Computed values

HgCdSeTe (space group R3m, No. 160) was studied in RPBE, where its atomic volume equals 34.8 A^3/atom. AgIn₂Sn (space group Cmmm, No. 65) was studied in PET-OMat-S (machine-learned potential) (remark: doubtful: it relaxed to a cell whose proportions differ from the given one's by over 8%), where its frequency of the lowest Γ-point optical mode (negative values denote imaginary frequencies) equals -41.28 cm⁻¹. Within PW91, WIrO₄ (space group Cmmm, No. 65) (-1.6% uniaxial strain along [010]) is found to have a N(E) within ~0.2 eV of E_F of 0.303 states/eV per atom, a strain energy of 3.618 meV atom⁻¹ and a uniaxial stress σ (positive in tension) of -6.224 GPa. As measured, ZnTe (F-43m) has a band gap of 2.39 eV (2 K). sphalerite zinc telluride was studied in HSE06@PBE, where its calculated bandgap equals 2.08 eV. CsMnCl₃ (cesium manganese chloride) (space group R3̄m, No. 166) (-3% uniaxial strain along [1-100]) was studied in GGA-PBE (remark: not the ground state), where its calculated bandgap equals 1.38 eV. TcN (technetium mononitride) (space group P6₃/mmc, No. 194) was studied in GGA-PBE, where its bulk modulus B equals 350 GPa. Within HSE06@PBE, Li2TaNbO6 (space group R3) is found to have a calculated min. direct gap of 6.075 eV. Within GGA-PBEsol, La₄Zr₃O₁₂ (space group R3̄, No. 148) (-0.5% biaxial strain in the (0001) plane) is found to have a length of lattice vector a of 5.776 Å, a unit-cell parameter c of 26.53 Å, a ρ of 6.638 g/cm³, a nearest-neighbor distance averaged over all atoms of 2.134 Å, a minimum first-shell coordination distance d_min of Zr of 2.043 Å and a first-shell Zr bond distance (max.) of 2.156 Å. PrV₄P₁₂ (space group Immm, No. 71) was studied in GGA-PBE, where its E_f equals -0.36 eV/atom. Within GFN1-xTB (tight binding), NbWS₄ (space group P6̄m2, No. 187) (+1% biaxial strain in the (0001) plane, other dimensions held) is found to have a calculated bandgap of 0.00 eV. Within PET-OMat-S (machine-learned potential), tetragonal potassium niobate (-2.4% biaxial strain in the (001) plane) is found to have a strain energy of 2.774 meV atom⁻¹ and a ⟨σ_∥⟩ (tension positive) of 0.199 GPa. Within LDA, Ga₆AsN₅ (space group P31m, No. 157) is found to have a m_h* (harmonic average over directions) of 0.283 m_0. Within r2SCAN+D3(BJ), CuAlTi₂O₆ (space group R3, No. 146) (remark: without LO-TO splitting) is found to have a highest Γ-point phonon frequency of 736 cm⁻¹. Experimentally, Si3N4 (cubic spinel, Fd-3m) at ambient pressure has a band gap of 4.8 eV (powder, soft X-ray absorption and emission spectroscopy). beta-silicon nitride (at 1.5 GPa) was studied in HSE06@PBE, where its calculated min. direct gap equals 5.978 eV. Within GGA-PBEsol, SrHfZn₄Sb₄ (space group P2/m, No. 10) is found to have an atomic volume of 23.1 A^3/atom. Al₃PAs₂ (space group P6₃mc, No. 186) was studied in PET-OMat-S+D3(BJ) (machine-learned potential), where its bulk modulus B equals 78 GPa. As measured, SrF2 (Fm-3m) has a formation enthalpy of -1215 kJ/mol (298 K). Within GGA-PBE, SrF₂ (strontium fluoride) (space group Pmc2₁, No. 26) is found to have an E_f of -3.74 eV/atom. CdZnO₂ (space group R3̄m, No. 166) was studied in LDA, where its atomic volume equals 11.0 A^3/atom. Cu₂InAlSe₄ (space group I4̄, No. 82) (-1.5% uniaxial strain along [100]) was studied in GGA-PBEsol (remark: doubtful: the gap is so narrow that the bands may be inverted), where its m_h* (harmonic average over directions) equals 0.109 m_0. Measurements on RbBr (Fm-3m) find a band gap of 7.4 eV (rocksalt). Within GGA-PBEsol, rock-salt RbBr (space group Fm-3m) is found to have a calculated bandgap of 4.06 eV. In experiments on La2O3 (Ia-3), the volume is 18.62 Å³/atom (diffraction). hexagonal lanthanum oxide was studied in GGA-PBE, where its atomic volume equals 16.8 A^3/atom. In₂GaAl₃P₆ (space group P4̄m2, No. 115) was studied in GFN1-xTB (tight binding), where its atomic volume equals 23.0 A^3/atom. Within HSEsol, a 2D sheet of Pb₂SeS is found to have a calculated bandgap of 1.81 eV. When PbZrO3 (Pbam) is measured, the volume is 14.27 Å³/atom (100 K, diffraction). cubic perovskite lead zirconate was studied in GGA-PBEsol, where its atomic volume equals 14.3 A^3/atom.